DFT results

cubic antiperovskite Ca3AuN, uniaxial strain ε = -2.4% along [001] | MS-PBEl | volume: 22.8 Å³ per atom; vs lab value: unstrained Ca3AuN (Pm-3m): volume = 22.42 Å³/atom (diffraction)